Sc₇Y₃, (100) slab, slab thickness ca. 8 Å, Miller indices {110} referred to the underlying cubic lattice / WC / density of states within about 0.2 eV of the Fermi level: 2.009 states/eV per atom
SnSrS₂F (P4/nmm, tetragonal), neutral tin vacancy (V_{Sn}), 40 atoms per supercell / HSE06 / density of states within about 0.4 eV of the Fermi level: 0.249 states/eV per atom
Al₂Ga₇InAs₂Sb₈ (Pm, monoclinic) / GGA-PBEsol / energy of mixing from In4AlAsSb4 and Ga4AlAsSb4 in the R3m structure: 7.743 meV/atom
La4Cu4O4SSe3 (P4mm), neutral O vacancy, 32-atom cell / GW (G₀W₀@r2SCAN) / computed gap between filled and empty levels: 1.741 eV
CuAu-type IrNb(101) surface, 6.9 Å thin film / GGA-PBEsol / computed band gap: 0.00 eV [lab value: bulk IrNb (phase not stated): band gap 0 eV (a metal, no gap)]
Ti2Pt (I4/mmm), neutral N interstitial, 27-atom cell / r2SCAN+rVV10 / density of states within about 0.4 eV of the Fermi level: 0.690 states/eV per atom
Ni₂Co₂Fe (P1̄, triclinic) / r²SCAN / magnetic moment: 1.55 μB/atom
Sn₆PdPt₂ (P3̄m1, trigonal) / PET-OMat-S (machine-learned potential) / elastic constant C11: 90.12 GPa / elastic constant C12: 86.14 GPa / elastic constant C13: 85.75 GPa / elastic constant C33: 93.21 GPa / elastic constant C44: 3.76 GPa
LiAlP2S6 (C2/c), sheet, 1 layer / HSE06+D3 / mean distance to the nearest neighbour: 2.115 Å / height between the outermost atoms: 2.963 Å / lattice constant a: 6.745 Å / lattice constant b: 10.30 Å
Ti2Cr (I4/mmm) / GGA-PBEsol (remark: without LO-TO splitting) / highest zone-center phonon: 278 cm-1
RhIr₃La₂Si₄ (C222, orthorhombic), silicon-site indium (In_{Si}) (next to 4 Ir and 1 Si), sublattice concentration 1/12 / PET-MAD-S 1.6 (machine-learned potential) / substitution energy: 1.71 eV
BaCoP2O7 (P-1), Sn substituting for P (site 2 of 2), 1 in 8 / r²SCAN / net spin moment of the cell: 13 μB / largest spin moment on one atom: 2.766 μB
Pb₂MgS₂Se (P3̄m1, trigonal), neutral selenium-on-lead antisite defect (Se_{Pb}), supercell size: 24 atoms, reference: pure elements / HSE06 (remark: doubtful: it includes the strain energy of another functional's geometry) / formation energy: 2.23 eV
PtLaSbO₆(112̄0) surface (P312, trigonal), 7.9 Å thin film / GGA-PBEsol / ionization potential: 5.94 eV
ScYN₂ (C2/m, monoclinic), neutral scandium vacancy (V_{Sc}) (site 1 of 2), supercell size: 32 atoms, reference: pure elements / SevenNet-l3i5+D3(BJ) (machine-learned potential) / formation energy: 8.41 eV
SnNbS₂Se₂ (P3̄m1, trigonal), neutral sulfur-on-selenium antisite defect (S_{Se}), 24 atoms per supercell / r2SCAN+D3(BJ) / mean outward shift of the defect site's first shell of neighbours: -0.042 Å / largest shift of a host atom: 0.043 Å
BaSiF₆(110) surface (Fm3̄m, cubic), 12.1 Å thin film / r²SCAN / ionization potential: 7.87 eV
Ga₂ZnS₂Te₂ (P1, triclinic) / PET-OMat-S (machine-learned potential) / shear modulus (Hill average): 23.03 GPa / Young's modulus (Hill average): 56.77 GPa / Poisson's ratio (Hill average): 0.233 / longitudinal speed of sound in a polycrystal: 3.758 km/s / transverse speed of sound in a polycrystal: 2.218 km/s / elastic Debye temperature: 245.2 K
CoTi₂(110) surface (I4/mmm, tetragonal), 10.4 Å thin film / BEEF-vdW (remark: doubtful) / work function: 4.11 eV
In₆PAs₂Sb₃ (Cm, monoclinic), neutral arsenic self-interstitial (Asᵢ), supercell size: 24 atoms, reference: pure elements / r2SCAN+D3(BJ) / formation energy: 2.22 eV
TiTaWAl, (110) film, about 12 Å thick, with Ag for the outermost Al / GGA-PBEsol / work function: 4.70 eV
GaTlO₂ (Ima2, orthorhombic) / MACE-MPA-0 (machine-learned potential) (remark: without LO-TO splitting) / highest zone-center phonon: 698 cm-1
wolframite TaInO₄ / GGA-PBEsol / lattice constant a: 4.831 Å / lattice constant b: 5.796 Å / lattice constant c: 5.159 Å / density: 8.272 g/cm³ / mean distance to the nearest neighbour: 1.966 Å / β of the conventional cell: 91.28 ° [lab value: a = 4.829, b = 5.779, c = 5.159 Å (powder XRD, on the paper's own axes)]
Sn₂Pb₂SeSTe₂ (Pmm2, orthorhombic) / MS2 (remark: doubtful: the cell and its end members may not have kept one structure) / energy of mixing from PbSnSeTe and PbSnSTe in the Pmm2 structure: 5.481 meV/atom